Calculated properties

compound & space group & system & theory & remark & result & lab value \\
\hline
KBaBiI6 & P312 & - & DFT-PBEsol & - & atomic volume 49.1 Å³ per atom & - \\
AlGaTe₂ (aluminum gallium telluride) & Cm, #8 & - & rVV10 & - & electron effective mass m* 0.20 m_e & - \\
BiSbO₃ & Pna2₁, #33 & under uniaxial strain of +1.5% in the [100] direction & DFT (r2SCAN) & - & lattice constant a 5.625 Å; lattice parameter b 12.65 Å; c-axis length 5.015 Å; calculated density 7.049 g/cm³; ⟨dNN⟩ 2.018 Å; smallest first-neighbour distance of antimony 1.964 Å & - \\
B2 RhIn & - & -3% biaxial strain parallel to (001) & SevenNet-0 (machine-learned potential) & - & atomic volume 16.8 Å³ per atom & unstrained RhIn (Pm-3m): volume = 16.32 Å³/atom (diffraction) \\
Gd3Pd2Rh4In3 & Imm2 & - & DFT (r2SCAN) & - & magnetic moment 1.80 μB/atom & - \\
FrGaO₂ (francium gallium oxide) & I4̄2d, #122 & -3.6% biaxial strain parallel to (001) & HSE12 & - & theoretical lowest direct bandgap 5.106 eV & - \\
Pb₄Mg₂S₃Se₃ & C2/m, #12 & - & DFT-PBEsol & without LO-TO splitting & highest optical phonon frequency at Γ 241 cm-1 & - \\
In3Au6BiSb2 & P1 & - & hybrid DFT (HSE06) & - & theoretical VBM–CBM gap 0.00 eV & - \\